Calculations on rhombohedral cadmium cyanamide (CdCN2) (#166) (-1.5% [11-20] uniaxial strain) with mTASK yield a theoretical direct band gap of 4.286 eV.
Calculations on tetragonal RbIn4I5 (#87) with SG4 yield a theoretical direct band gap of 1.701 eV.
With GFN1-xTB (tight binding), we obtain for B7P2As3Sb2 (R3m) (+2.4% biaxial strain in the (11-20) plane) a theoretical direct band gap of 0.886 eV.
Calculations on hexagonal Rb2AgCuTe2 (#187) with GGA-PBEsol yield a theoretical direct band gap of 0.348 eV.
With HSE06 hybrid DFT, we obtain for rhombohedral tellurium (Te) (#148) a theoretical direct band gap of 1.551 eV. When Te (P3121) is measured, the band gap is 0.33 eV.
Calculations on rhombohedral Al5As2P3 (#160) with HSE06 hybrid DFT yield a theoretical direct band gap of 3.030 eV.
Calculations on AlPOSe3 (P1) with HSE06 hybrid DFT yield a theoretical direct band gap of 3.128 eV and a directionally averaged hole effective mass (harmonic mean) of 1.146 mₑ.
With DD-r²SCANH, we obtain for rhombohedral Sc2PbTiO6 (#146) a theoretical direct band gap of 4.447 eV.
With HSE06 hybrid DFT, we obtain for orthorhombic Rb4Au4Se2TeS (#44) (at 4 GPa) a theoretical direct band gap of 3.013 eV.
With DFT-LDA, we obtain for zinc blende beryllium oxide (+2% biaxial (110) strain at constant perpendicular cell length) a theoretical direct band gap of 7.055 eV. As measured, unstrained BeO (P63mc) has a band gap of 10.6 eV.
Calculations on trigonal YAlN2 (#156) with GW (G0W0@PBE) yield a theoretical direct band gap of 3.400 eV.
With HSEsol, we obtain for hexagonal KIF2 (#194) (under biaxial strain of +3% in the (10-10) plane) a theoretical direct band gap of 2.797 eV, an E(ε) − E(0) of 4.223 meV atom⁻¹ and a mean in-plane stress (negative in compression) of 0.866 GPa.
Calculations on BaSiP2O8 (C2/m) (at 3 GPa) with DD-r²SCANH yield a theoretical direct band gap of 9.786 eV.
With HSE06 hybrid DFT, we obtain for β-tungsten disilicide ([11-20] axis strained by +1.6%, remaining dimensions unchanged) a theoretical direct band gap of 1.047 eV.
Calculations on orthorhombic Fr4Au4Se3S (#44) (at 3 GPa) with r²SCAN+SOC yield a theoretical direct band gap of 2.118 eV.
Calculations on Rb2ZnI3Cl (Immm) with GGA-PBEsol yield a theoretical direct band gap of 1.872 eV.
Calculations on tetragonal SrMo2O4 (#141) with HSE06 hybrid DFT yield a theoretical direct band gap of 2.427 eV, a directionally averaged hole effective mass (harmonic mean) of 1.406 mₑ and a max. atomic spin moment m_s of 1.838 μB.
Calculations on orthorhombic BaBi2O4 (#63) with HSE06 hybrid DFT yield a theoretical direct band gap of 2.262 eV.
Calculations on trigonal silver aluminum selenide (AgAlSe2) (#156) (-0.75% [1-100] uniaxial strain) with PBE0 yield a theoretical direct band gap of 2.678 eV, an E(ε) − E(0) of 0.320 meV atom⁻¹ and a uniaxial stress (tension positive) of -0.643 GPa. When unstrained AgAlSe2 (chalcopyrite, I-42d) is measured, the band gap is 2.55 eV.
Calculations on trigonal FrRbAg2Te2 (#164) (+2.25% shear, axes [11-20] and [1-100]) with HISS yield a theoretical direct band gap of 1.476 eV, an E(ε) − E(0) of 1.056 meV atom⁻¹ and a shearing stress (τ) of 0.407 GPa.
Calculations on tetragonal BaSrZnN2 (#107) with HSE06 hybrid DFT yield a theoretical direct band gap of 1.572 eV.
Calculations on tetragonal Ca4BaTe5 (#139) (keeping the Ca4PbTe5 lattice) with GGA-PBEsol yield a theoretical direct band gap of 1.085 eV.
With HSE06 hybrid DFT, we obtain for orthorhombic Ga2S2Se (#44) a theoretical direct band gap of 1.853 eV.
With HSE06 hybrid DFT, we obtain for cubic TiRhCuSn (#216) a theoretical direct band gap of 1.542 eV.
With GGA-PBEsol, we obtain for hexagonal Rb2Zn2PAs (#187) (keeping the K2Zn2PAs lattice) a theoretical direct band gap of 0.713 eV.
Calculations on BaMgS2O8 (P-3m1) with WC yield a theoretical direct band gap of 5.899 eV.
Calculations on tetragonal barium metaplumbate (#140) (under biaxial strain of +2% in the (100) plane) with HSE06 hybrid DFT yield a theoretical direct band gap of 0.440 eV.
With evGW@r²SCAN, we obtain for trigonal Ca2Ga2Se5 (#164) a theoretical direct band gap of 1.615 eV.
Calculations on cubic Rb2HfBr6 (#225) with AM05 yield a theoretical direct band gap of 3.250 eV.
Calculations on cubic Ba2LuNbO6 (#225) with GGA-PBEsol yield a theoretical direct band gap of 2.972 eV.
Calculations on LaAlSe2 (P21/m) with HSE06 hybrid DFT yield a theoretical direct band gap of 1.690 eV.
With HSEsol, we obtain for monoclinic rhodium(III) bromide (RhBr3) (#12) (at 1 GPa) a theoretical direct band gap of 2.609 eV.